## SiC [P-6m2]
PET-OMat-S (machine-learned potential) results
bulk modulus B: 181 GPa
experiment: SiC (β (3C), F-43m): bulk modulus 225 GPa (298 K, from elastic constants)

## rocksalt indium nitride [Fm3̄m, no. 225]
r²SCAN results
bulk modulus B: 186 GPa
experiment: bulk modulus 170 GPa

## Ca₃SbVO₇ [I4mm, no. 107]
PBE results
near-Fermi-level density of states (DOS, window half-width ≈ 0.4 eV): 0.243 states/eV per atom
DOS spin polarization near EF: 77.63 %
max. atomic spin moment ms: 1.455 μ_B

## ordered Hf₀.₇₅Zr₀.₂₅O₂ [Pmm2, no. 25]
optB88-vdW results
theoretical energy gap: 4.54 eV

## hexagonal zinc selenide, -1.5% biaxial strain in the (0001) plane
GLLB-SC results
directionally averaged hole effective mass (harmonic mean): 0.312 mₑ
experiment: unstrained ZnSe (zincblende, F-43m): hole mass 0.6 m_e

## Hf2Ta3C5 [C2/m], -3% uniaxial strain along [010]
PBE results
atomic volume: 11.5 Å³ per atom

## VHfSi₂ [P2₁/m, no. 11]
PBEsol results
ρ_calc: 7.968 g/cm3
mean NN distance: 2.484 angstrom
length of lattice vector a: 5.015 angstrom
lattice constant b: 3.675 angstrom
cell length c: 6.467 angstrom
lattice parameter β (conventional cell): 92.68 °

## WPN₃ [Amm2, no. 38]
PBEsol results
remark: doubtful
near-Fermi-level density of states (DOS, window half-width ≈ 0.2 eV): 0.117 states/eV per atom